Computed values

DFT (PBEsol) gives LuSi2NbO8 in I-4m2, tetragonal (biaxial ε_∥ = +1.2%, (100) plane) a c-axis lattice parameter of 5.998 Å, a density of 5.726 g/cm³, a mean distance to the closest neighbouring atom of 1.719 Å, a shortest O–neighbor distance in the first coordination shell of 1.636 Å, a maximum first-shell bond length around oxygen of 1.650 Å and a (100) out-of-plane strain of -0.595 %. HSE06@PBE gives hexagonal BN (biaxial ε_∥ = -1%, (0001) plane) a calculated smallest valence-to-conduction band gap at the same k-point of 4.919 eV. Measurements on BN (hexagonal layered, P63/mmc) find a smallest direct gap of 6.36 eV (film, 300 K, photocurrent excitation spectroscopy). DFT (r2SCAN) gives hafnium titanium oxide (HfTiO4) in Pmc21, orthorhombic (biaxial ε_∥ = +0.75%, (100) plane) a lattice constant a of 3.848 Å, a b-axis length of 9.401 Å, a c-axis lattice parameter of 6.180 Å, a density of 4.313 g/cm³, a mean distance to the closest neighbouring atom of 1.897 Å and a shortest Hf–neighbor distance in the first coordination shell of 1.922 Å. Measurements on unstrained HfTiO4 (Pbcn) find a density of 7.21 g/cm³. hybrid DFT (HSE06) predicts that strontiofluorite (SrF2) (P = 8 GPa) has a calculated smallest valence-to-conduction band gap at the same k-point of 9.493 eV.